Simulation summary

hexagonal GaInO₃, (112̄0) plane strained biaxially by -4.5% | LDA | unit-cell edge length a 3.237 Å | unit-cell edge length c 11.41 Å | density 7.123 g/cm^3 | ⟨d_NN⟩ 1.926 Å | distance from gallium to the closest atom in its first coordination shell 1.878 Å | maximum distance from Ga to its first-shell neighbors 1.932 Å [expt.: unstrained GaInO3 (P63/mmc): a = 3.31, c = 12.039 Å (database record of J. Inorg. Nucl. Chem. 30)]
Ce2RuAlO6 (P4/mmm), at 2.5 GPa | PBEsol | unit-cell edge length a 5.375 Å | unit-cell edge length c 3.805 Å | density 7.618 g/cm^3 | ⟨d_NN⟩ 2.022 Å | distance from ruthenium to the closest atom in its first coordination shell 1.902 Å | maximum distance from Ru to its first-shell neighbors 1.973 Å
Sc₂H₃P₃O₉ (No. 176) | PBE | unit-cell edge length a 8.544 Å | unit-cell edge length c 7.801 Å | density 2.221 g/cm^3 | ⟨d_NN⟩ 1.551 Å | distance from scandium to the closest atom in its first coordination shell 2.026 Å | maximum distance from Sc to its first-shell neighbors 2.220 Å [expt.: a = 8.306, c = 7.697 Å (293 K, diffraction)]
PtGdCaSi₃ (No. 69) | PBE+U | unit-cell edge length a 8.207 Å | b 8.385 Å | unit-cell edge length c 14.18 Å
FeCu₃Rb₄F₁₂ (No. 38) | PBE+U | unit-cell edge length a 4.063 Å | b 8.476 Å | unit-cell edge length c 17.61 Å
NbLiF₃ (No. 194) | PBEsol | unit-cell edge length a 5.634 Å | unit-cell edge length c 6.322 Å | density 2.998 g/cm^3 | ⟨d_NN⟩ 1.871 Å
ilmenite NaSbO3 (R-3), -0.5% biaxial strain in the (0001) plane | PBEsol | unit-cell edge length a 5.308 Å | unit-cell edge length c 16.07 Å | density 4.897 g/cm^3 | ⟨d_NN⟩ 2.058 Å | distance from antimony to the closest atom in its first coordination shell 1.995 Å | maximum distance from Sb to its first-shell neighbors 2.025 Å [expt.: unstrained NaSbO3 (R-3): density = 4.8 g/cm³ (powder, commercial grade, about 95% pure); unstrained NaSbO3 (brizziite, R-3): a = 5.301, c = 15.932 Å]
Sr2FeVO6 (P4/mmm) | PBEsol | unit-cell edge length a 3.812 Å | unit-cell edge length c 7.599 Å | density 5.686 g/cm^3 | ⟨d_NN⟩ 2.037 Å | distance from vanadium to the closest atom in its first coordination shell 1.850 Å | maximum distance from V to its first-shell neighbors 1.906 Å
Au₁₀SrBa (No. 191), +1.6% [0001] uniaxial strain | PBEsol (remark: doubtful: the k-mesh, or the interpolation on it, may be too coarse) | unit-cell edge length a 5.602 Å | unit-cell edge length c 9.320 Å | ⟨d_NN⟩ 2.885 Å | distance from gold to the closest atom in its first coordination shell 2.801 Å | maximum distance from Au to its first-shell neighbors 2.846 Å
SnAlAu₂ (No. 187), -1.5% [0001] uniaxial strain | PBEsol | unit-cell edge length a 4.120 Å | unit-cell edge length c 5.489 Å | density 11.11 g/cm^3 | ⟨d_NN⟩ 2.695 Å | distance from tin to the closest atom in its first coordination shell 2.771 Å | maximum distance from Sn to its first-shell neighbors 2.771 Å
CrMoN2 (P3m1) | PBE (remark: doubtful) | unit-cell edge length a 2.791 Å | unit-cell edge length c 10.86 Å | density 7.981 g/cm^3 | ⟨d_NN⟩ 2.086 Å | distance from nitrogen to the closest atom in its first coordination shell 2.041 Å | maximum distance from N to its first-shell neighbors 2.213 Å
AlZrCN (P4/mmm), -1.5% biaxial strain in the (001) plane | PBEsol | unit-cell edge length a 3.077 Å | unit-cell edge length c 4.577 Å | density 5.526 g/cm^3 | ⟨d_NN⟩ 2.176 Å | distance from aluminum to the closest atom in its first coordination shell 2.176 Å | maximum distance from Al to its first-shell neighbors 2.289 Å
SnNaP (No. 186) | PBEsol | unit-cell edge length a 3.868 Å | unit-cell edge length c 11.64 Å | density 3.803 g/cm^3 | ⟨d_NN⟩ 2.711 Å [expt.: a = 3.882, c = 11.68 Å (298 K, powder XRD)]
Ho3Mn5Au4Cu2 (Pmmn) | PBE | unit-cell edge length a 4.416 Å | b 13.12 Å | unit-cell edge length c 8.939 Å
lithium hydroxide (No. 129), -2.4% [110] uniaxial strain | PBE+D3(BJ) | unit-cell edge length a 3.465 Å | density 1.610 g/cm^3 | ⟨d_NN⟩ 1.291 Å | distance from oxygen to the closest atom in its first coordination shell 0.969 Å | maximum distance from O to its first-shell neighbors 0.969 Å | average transverse strain 0.643 % [expt.: unstrained LiOH (P4/nmm): density = 1.45 g/cm³ (298 K); unstrained LiOH (tetragonal, P4/nmm): a = 3.549, c = 4.334 Å (single crystal, single-crystal neutron diffraction)]
ZrVSiGe (Pmm2), +2.4% biaxial strain in the (001) plane | PBEsol | unit-cell edge length a 3.580 Å | b 4.021 Å | unit-cell edge length c 4.491 Å | density 6.238 g/cm^3 | ⟨d_NN⟩ 2.688 Å | maximum distance from Ge to its first-shell neighbors 2.864 Å
KBTe2 (Cm), at 5 GPa | PBEsol | unit-cell edge length a 11.49 Å | b 3.453 Å | unit-cell edge length c 6.002 Å | density 5.042 g/cm^3 | ⟨d_NN⟩ 2.354 Å | average distance from the Te site to its first coordination shell 2.144 Å
SmNi2As2 (P4/nmm) | PBE | unit-cell edge length a 4.183 Å | unit-cell edge length c 9.437 Å
AlIn₂N₃ (No. 164) | PBEsol | unit-cell edge length a 3.147 Å | unit-cell edge length c 15.59 Å | density 7.416 g/cm^3 | ⟨d_NN⟩ 2.215 Å | distance from nitrogen to the closest atom in its first coordination shell 2.120 Å | maximum distance from N to its first-shell neighbors 2.311 Å
PbCdCa (No. 189) | PBEsol | unit-cell edge length a 7.669 Å | unit-cell edge length c 4.734 Å | density 7.431 g/cm^3 | ⟨d_NN⟩ 3.066 Å | distance from calcium to the closest atom in its first coordination shell 3.286 Å | maximum distance from Ca to its first-shell neighbors 3.949 Å
L12 NiFe₃ | PBEsol | unit-cell edge length a 3.480 Å | density 8.917 g/cm^3 | ⟨d_NN⟩ 2.460 Å | distance from nickel to the closest atom in its first coordination shell 2.460 Å | maximum distance from Ni to its first-shell neighbors 2.460 Å
WTi3O8 (C2/m), +2% biaxial strain in the (001) plane | r2SCAN | unit-cell edge length a 9.505 Å | b 6.066 Å | unit-cell edge length c 4.533 Å | density 5.787 g/cm^3 | ⟨d_NN⟩ 1.976 Å | distance from tungsten to the closest atom in its first coordination shell 1.961 Å
Nb₂TiCN₂ (No. 156) | r2SCAN | unit-cell edge length a 3.083 Å | unit-cell edge length c 7.683 Å | density 7.185 g/cm^3 | ⟨d_NN⟩ 2.178 Å | distance from niobium to the closest atom in its first coordination shell 2.194 Å | maximum distance from Nb to its first-shell neighbors 2.233 Å
Li2MnFeO4 (I-4m2), +1% uniaxial strain along [110] | PBE | unit-cell edge length a 4.095 Å | unit-cell edge length c 8.593 Å | density 4.348 g/cm^3 | ⟨d_NN⟩ 2.008 Å | distance from lithium to the closest atom in its first coordination shell 2.049 Å | maximum distance from Li to its first-shell neighbors 2.226 Å